Calculated properties

When orthorhombic PtSn₄ (space group Ccce) (under biaxial strain of -1.2% in the (001) plane) is calculated with DFT (LDA), the electronic density of states near the Fermi level (within about 0.2 eV) is 0.312 states/eV per atom, the strain energy is 3.680 meV per atom and the average in-plane stress (σ_xx + σ_yy)/2 (tensile > 0) is -1.814 GPa.
We ran DFT-r2SCAN on tetragonal Sr₂TiRuO₆ (space group P4/mmm) (under biaxial strain of -1.2% in the (100) plane) and found that its volume is 11.9 Å^3/atom.
We ran rev-vdW-DF2 on trigonal ScGe₂SbTe₅ (space group P3m1) (under biaxial strain of +1% in the (0001) plane) and found that its perpendicular strain ε_⊥ along the (0001) normal is -0.766 %.
When trigonal ScInCS (space group P3m1) is calculated with r2SCAN+rVV10, the volume is 20.5 Å^3/atom.
We ran rSCAN on NbPI (space group P-6m2) and found that its electronic density of states near the Fermi level (within about 0.2 eV) is 0.880 states/eV per atom.
When tetragonal HfPdGe (space group P4/nmm) is calculated with DFT-r2SCAN, the electronic density of states near the Fermi level (within about 0.2 eV) is 0.681 states/eV per atom.
We ran DFT (LDA) on B2 MnPt (space group Pm3̄m) (remark: not the ground state) and found that its net spin moment is 2.17 Bohr magnetons per atom.
We ran DFT-PBEsol on B1 CsCl (at 6 gigapascals) (remark: without LO-TO splitting) and found that its ω_max(Γ) is 161 cm⁻¹. Experimentally, CsCl (Pm-3m) has a highest zone-centre phonon of 101 cm⁻¹ (film, far-infrared transmission).